Simulation summary

## C11b Hf2Cu
DFT (LDA) results
average volume per atom: 17 Å³ per atom
expt.: volume = 18.64 Å³/atom (diffraction)

## rock-salt EuSe (space group Fm-3m)
DFT (LDA) results
average volume per atom: 26 Å³ per atom
expt.: volume = 29.66 Å³/atom (diffraction)

## TbB4 (space group P4/mbm)
vdW-DF-cx results
average volume per atom: 10 Å³ per atom
expt.: volume = 10.22 Å³/atom (diffraction)

## Pb3Bi2S6 (space group Cmcm)
HSE06+D3 results
average volume per atom: 25 Å³ per atom
expt.: volume = 25.89 Å³/atom (diffraction)

## zinc-blende MnS
r2SCAN+D3 results
average volume per atom: 21 Å³ per atom
expt.: volume = 21.95 Å³/atom (diffraction)

## ottemannite Sn2S3 (space group Pnma)
AM05 results
average volume per atom: 24 Å³ per atom
expt.: volume = 23.28 Å³/atom (diffraction)

## Ba2YInTe5 (space group Cmc21)
hybrid DFT (HSE06) results
average volume per atom: 37 Å³ per atom
expt.: volume = 35.49 Å³/atom (153 K, diffraction)

## orthoferrite SmFeO3 (space group Pnma)
HSE06+D3 results
average volume per atom: 11 Å³ per atom
expt.: volume = 11.64 Å³/atom (296 K, diffraction)

## orthorhombic Mo2C
SCAN results
average volume per atom: 12 Å³ per atom

## Cs2ZnSn3Se8 (space group P212121)
DFT-PBEsol results
average volume per atom: 32 Å³ per atom
expt.: volume = 32.44 Å³/atom (293 K, diffraction)

## Ag8GeS6 (space group Pna21)
OFR2 results
remark: it relaxed far from the starting structure
average volume per atom: 20 Å³ per atom
expt.: volume = 19.99 Å³/atom (diffraction)

## V2CAs MAX phase
vdW-DF2 results
average volume per atom: 13 Å³ per atom